{"compound": "AlN", "space_group": "Fm-3m", "system": "-0.5% biaxial strain in the (001) plane", "method": "vdW-DF3-opt1", "volume [Å³/atom]": 8.3, "observed": "unstrained AlN (P63mc): volume = 10.43 Å³/atom (diffraction)"}
{"compound": "rhombohedral Ti3Si4C7", "space_group": "R3m", "method": "DFT (PBEsol)", "volume [Å³/atom]": 11.4}
{"compound": "monoclinic Mg2VO4", "space_group": "C2/m", "method": "r2SCAN meta-GGA", "volume [Å³/atom]": 11.4}
{"compound": "tetragonal ordered Sn0.5Si0.5O2", "space_group": "I-4", "system": "under uniaxial strain of -3.6% in the [100] direction", "method": "r2SCAN meta-GGA", "volume [Å³/atom]": 17.4}